Calculated properties

fergusonite YNbO4 (C2/c) was studied in HSE06, where its calculated minimum direct band gap equals 5.38 eV. Experiment gives YNbO4 (C2/c) an optical gap of 4.4 eV (at an unstated temperature, from Tauc plots of transmittance, on a single crystal). LiSr2Mg2AlN4 (P1) was studied in HSE06, where its calculated minimum direct band gap equals 2.92 eV and its calculated band gap with SOC equals 2.92 eV. Within HSE06, SnSO4 (Pnma) is found to have a calculated minimum direct band gap of 5.41 eV. In2W3O12 (P2_13) was studied in HSE06, where its calculated minimum direct band gap equals 6.17 eV. Within r2SCAN, NbB3O7 (Cm) is found to have a calculated minimum direct band gap of 3.44 eV. Within HSEsol, chalcopyrite ZnSnP2 (I-42d) is found to have a calculated minimum direct band gap of 1.74 eV, a volumetric mass density of 4.61 g/cm³ and a decomposition energy (negative if stable) of -15 meV per atom. As measured, ZnSnP2 (I-42d) has a band gap of 1.45 eV (298 K) and a density of 4.527 g/cm³ (chalcopyrite, X-ray). Within HSE06, Al2WO6 (P-31m) is found to have a calculated minimum direct band gap of 4.27 eV and a calculated band gap with SOC of 3.71 eV. Within HSE06, hexagonal Ho(OH)3 (remark: 4f levels left out) is found to have a calculated minimum direct band gap of 5.52 eV. Within HSE06, Ba3Si6O12N2 (Cm) is found to have a calculated minimum direct band gap of 5.26 eV. MnPaU3N8 (I4mm) was studied in HSE06, where its calculated minimum direct band gap equals 0.39 eV. Cd3(OH)2Cl4 (R-3m) was studied in HSE06+D3, where its calculated minimum direct band gap equals 1.91 eV, its calculated band gap with SOC equals 1.88 eV, its volumetric mass density equals 4.31 g/cm³ and its decomposition energy (negative if stable) equals 76 meV per atom. CuHf3V8O24 (P-1) was studied in HSE06, where its calculated minimum direct band gap equals 2.43 eV and its volumetric mass density equals 4.92 g/cm³. Cs2HfO3 (Cmcm) was studied in HSE06, where its calculated minimum direct band gap equals 5.40 eV, its volumetric mass density equals 6.27 g/cm³ and its decomposition energy (negative if stable) equals -59 meV per atom. VBO4 (I-4) was studied in HSE06, where its calculated minimum direct band gap equals 4.54 eV. NbVO5 (P4/n) was studied in HSE06, where its calculated minimum direct band gap equals 3.42 eV. Within HSE06, Cs2AgH2I2F3 (C2) is found to have a calculated minimum direct band gap of 3.86 eV and a calculated band gap with SOC of 3.59 eV. LaAl3O6 (C2/c) was studied in HSE06, where its calculated minimum direct band gap equals 5.79 eV, its calculated band gap with SOC equals 5.74 eV, its volumetric mass density equals 4.01 g/cm³ and its decomposition energy (negative if stable) equals 83 meV per atom. Bi12In19ReO48 (C2) was studied in r2SCANh, where its calculated minimum direct band gap equals 1.70 eV and its volumetric mass density equals 7.96 g/cm³. K3Na3Be4Zn2P6 (C2/m) was studied in HSE06, where its calculated minimum direct band gap equals 2.17 eV. Rb3Ac2AuS4 (P2/m) was studied in HSE06, where its calculated minimum direct band gap equals 0.65 eV and its calculated band gap with SOC equals 0.67 eV. AcAsS (C2/m) was studied in HSE06, where its calculated minimum direct band gap equals 0.99 eV and its calculated band gap with SOC equals 0.96 eV. Within r2SCAN, SrRuO3 (Pnma) is found to have a calculated minimum direct band gap of 0.83 eV. Within HSE06, BaZnO2 (I-42d) is found to have a calculated minimum direct band gap of 3.94 eV. Within HSE06, Sr2BN2F (Pnma) is found to have a calculated minimum direct band gap of 3.63 eV. Within r2SCAN, PrClF2 (P2_1/m) (remark: 4f levels left out) is found to have a calculated minimum direct band gap of 5.95 eV. GdMgBO4 (Pnma) was studied in HSE06, where its calculated minimum direct band gap equals 6.63 eV. MgZnBe2Te4 (I-4) was studied in HSE06, where its calculated minimum direct band gap equals 2.85 eV. RbNbTeO6 (Imma) was studied in HSE06, where its calculated minimum direct band gap equals 4.41 eV. Within HSE06, PtTh2N2 (P-3m1) is found to have a calculated minimum direct band gap of 1.15 eV and a calculated band gap with SOC of 0.92 eV. Within HSE06, La2Be2O5 (C2/c) is found to have a calculated minimum direct band gap of 5.72 eV. Within HSE06, Bi2ZnTe2S2 (R-3m) is found to have a calculated minimum direct band gap of 1.25 eV and a calculated band gap with SOC of 0.28 eV. Within HSE06, NaSr5GeSe5 (Pm) is found to have a calculated minimum direct band gap of 2.11 eV and a calculated band gap with SOC of 2.04 eV.